| Formula | Symmetry | Case | Functional | Remark | Result | experiment |
|---|---|---|---|---|---|---|
| ordered In0.6Ga0.2Al0.2As | Cm | at 4 GPa | HSE06 hybrid DFT | - | unit cell dimension a 13.67 angstrom; unit-cell edge length b 4.113 angstrom; lattice parameter c 10.09 angstrom; ρ 5.485 g/cm^3; average nearest-neighbor distance 2.469 angstrom; mean As-site bond distance (CN = 4) 2.525 angstrom | - |
| CaAgSeCl | R-3m | +3% biaxial strain in the (0001) plane, other dimensions held | revPBE0 | - | calculated bandgap 3.33 eV | - |
| WCo2Ni | P4/mmm | - | SOGGA | - | Fermi velocity averaged over the Fermi surface 2.389 10⁵ m/s | - |
| hcp Ru | - | +1.5% uniaxial strain along [0001] | N12 | without LO-TO splitting | highest Γ-point phonon frequency 237 cm^-1 | - |
| ZnInGaSe3Te | P1 | - | r2SCAN+D4 | doubtful: it includes the strain energy of another functional's geometry | ΔH_f -0.67 eV atom⁻¹ | - |
| Ca6Se3TeS2 | C2/m | - | GGA-PBEsol | - | hole effective mass (harmonic mean over directions) 0.423 m_e; Voigt–Reuss–Hill shear modulus 34.46 GPa; aggregate Young's modulus Y (VRH) 84.65 GPa; Voigt-Reuss-Hill Poisson ratio ν_VRH 0.228; longitudinal wave velocity of the polycrystalline aggregate 5.168 km s⁻¹ | - |
| Li2ZrO3 | Cmmm | - | SevenNet-0+D3(BJ) (machine-learned potential) | - | average volume per atom 10.8 Å^3/atom | - |
| Sn7C | Pmm2 | +1.5% uniaxial strain along [001] | SevenNet-l3i5 (machine-learned potential) | - | energy relative to the unstrained structure 0.516 meV per atom; longitudinal stress in uniaxial tension (+) or compression (−) 0.370 GPa | - |
| TiCuZnAl | F-43m | - | GGA-PBEsol | - | mean density of states in a window of roughly ±0.2 eV centred on E_F 0.557 states/eV per atom; Fermi velocity averaged over the Fermi surface 3.228 10⁵ m/s; Voigt–Reuss–Hill shear modulus 50.37 GPa; aggregate Young's modulus Y (VRH) 133.9 GPa; C11 159.6 GPa; C12 116.5 GPa | - |
| CaSF6 | C2 | - | DFT-LDA | doubtful: it includes the strain energy of another functional's geometry | ΔH_f -2.62 eV atom⁻¹ | - |
| GaS | R3m | - | HSE06+D3(BJ) | - | calculated bandgap 2.35 eV | GaS (3-layer polytype, R3m): band gap = 2.53 eV (nanostructure, optical) |
| Ag3Cu2In | P-6m2 | - | DFT-LDA | - | average volume per atom 15.4 Å^3/atom | - |